First-principles data

Pd1 Pt1 Si2 (010) (Pmc2$_1$) (18.2 Å film) was studied in GGA-PBE, where its surface energy γ equals 1.91 J/m2.
Within GGA-PBE, Ge1 N2 O1 Si1 (P2$_1$) is found to have an average distance from Si to its 4 nearest neighbors of 1.716 Å and an average distance from Ge to its 4 nearest neighbors of 1.829 Å.
Within r²SCAN, Vac$_{O}^{0}$ (next to 1 Ge, 1 Si and 1 Sn) in Ge2 O8 Si1 Sn1 (Cmmm) (24-atom cell) is found to have a mean radial displacement of the defect's first coordination shell (positive outward) of -0.064 Å and a largest displacement magnitude among host-lattice atoms of 0.468 Å.
Within PET-MAD-S 1.6 (machine-learned potential), F3 In1 (R-3m) is found to have a bulk modulus of 100 GPa.
A film with its surfaces parallel to the (100) planes of Mo1 Si2 Ti1 (about 8 Å thick (on the ordered crystal's own axes), with Ta for the outermost Ti) was studied in rev-vdW-DF2, where its average DOS within approximately ±0.2 eV of the Fermi level equals 0.596 states/eV per atom.
N3 Nb1 Ti2 (010) (Immm) (8.6 Å film) was studied in RPBE (remark: doubtful: it includes the strain energy of another functional's geometry), where its surface energy γ equals 0.96 J/m2.
Within rigid-ion Morse (force field), rutile SnO$_2$ (P4$_2$/mnm) is found to have a volume of 12.0 Å³/atom. Experiment gives SnO2 (P42/mnm) a volume of 11.91 Å³/atom (diffraction).
Within MACE-MPA-0 (machine-learned potential), rock salt LaSb (110) (Fm-3m) (11.4 Å film) is found to have a surface energy γ of 0.92 J/m2.
Te substituting for Br in RbSn2AsBr2 (P-6m2) (1 in 8) was studied in DFT-LDA (remark: doubtful: the moment doesn't fit the electron count, so bands are partly filled on this k-mesh), where its net spin magnetic moment per cell equals 0.617 μ_B and its largest single-site spin moment (m$_{max}$) equals 0.093 μ_B.
The (10-10) surface of lonsdaleite (C) (P6$_3$/mmc) (17.4 Å film, hydrogen-capped) was studied in PBE0@PBE, where its computed band gap equals 3.22 eV. Experiment gives bulk C (diamond, Fd-3m) a band gap of 5.5 eV (bulk).
Within r2SCAN+D3(BJ), As2 Ga3 P1 (10-10) (P6$_3$mc) (10.2 Å film) is found to have a CBM depth below vacuum of 3.88 eV.
Within GGA-PBE, a neutral Se vacancy (site 3 of 6) in a sheet of Bi3SbSe6 (20-atom cell) is found to have an ionisation energy of 4.92 eV.
Within HSE, N$_{C}$ (site 3 of 5) in C5 Si3 Ti2 (R3m) (6.67% N) is found to have a computed largest energy gap near the Fermi level of 1.114 eV, a computed HOMO-LUMO energy gap ΔE$_{HL}$ of 0.176 eV, a net spin magnetic moment per cell of 1 μ_B and a largest single-site spin moment (m$_{max}$) of 0.171 μ_B.
Al7GaP2As6 (Imm2) was studied in PET-OMAD-S (machine-learned potential), where its bulk modulus equals 70 GPa.
Within GGA-PBEsol, Pb1 S2 Sn1 (P4/mmm) is found to have a volume of 24.6 Å³/atom.
Co$_{Ni}^{0}$ in Co1 Ni1 Si2 Ta2 (R3m) (24-atom cell) was studied in GGA-PBEsol, where its mean radial displacement of the defect's first coordination shell (positive outward) equals -0.016 Å and its largest displacement magnitude among host-lattice atoms equals 0.023 Å.